{"compound": "Ce1 O6 Se2", "space_group": "#14", "method": "r²SCAN + spin-orbit coupling", "band gap Eg including spin-orbit coupling (r2SCAN) [eV]": 1.36}
{"compound": "defect chalcopyrite cadmium indium telluride", "method": "r²SCAN + spin-orbit coupling", "band gap Eg including spin-orbit coupling (r2SCAN) [eV]": 1.10, "lab value": "band gap = 1.2 eV (295 K, photocurrent spectroscopy)"}
{"compound": "P2 Si1 Sr1", "space_group": "#122", "method": "r²SCAN + spin-orbit coupling", "band gap Eg including spin-orbit coupling (r2SCAN) [eV]": 1.50}
{"compound": "Ag1 Al2 Br8 Rb1", "space_group": "#147", "method": "r²SCAN + spin-orbit coupling", "band gap Eg including spin-orbit coupling (r2SCAN) [eV]": 3.69}